C26H34N4 in P-1, at 1 GPa
functional: HSE06+D3
V/N: 7.6 Å^3/atom
measured: C26H34N4 (P-1) at ambient pressure: volume 8.30 Å³/atom (173 K, diffraction)

In4Al3Sb7 in R3m, R3m order with 29% unlike pairs
functional: HSE06
V/N: 32.5 Å^3/atom

hexagonal TlYbSe₂ in P6₃/mmc
functional: PET-OMat-S (machine-learned potential)
c44: 20.22 GPa
νH: 0.266
vL (polycrystal): 2.983 km/s
transverse sound velocity vt of the polycrystalline aggregate: 1.683 km/s
θD from elastic constants: 182.1 K

tetragonal Ca₂CuGa₃Al₄ in P4̄m2
functional: PET-OMat-S (machine-learned potential)
bulk elastic modulus: 60 GPa

trigonal ordered ZrS₀.₅Se₁.₂₅Te₀.₂₅ in P3m1, +1.5% biaxial strain in the (0001) plane
functional: MS-B86bl
remark: doubtful
DOS near EF (about ±0.4 eV): 0.232 states/eV per atom

tetragonal CoPdSi₄ in P4/mmm
functional: r²SCAN
formation energy per atom: -0.31 eV per atom

epsilon-Ti2N in P42/mnm, +1.5% shear strain between [110] and [001]
functional: r²SCAN
DOS near EF (about ±0.2 eV): 0.453 states/eV per atom
strain energy per atom: 1.328 meV per atom
shearing stress (τ): 2.307 GPa

trigonal Zr₃Si₅C₈ in P3m1
functional: PET-OMat-S (machine-learned potential)
Voigt–Reuss–Hill shear modulus: 59.91 GPa
modulus of elasticity (Hill average): 160.4 GPa
c11: 291.6 GPa
c12: 87.85 GPa
c13: 99.61 GPa
c33: 333.7 GPa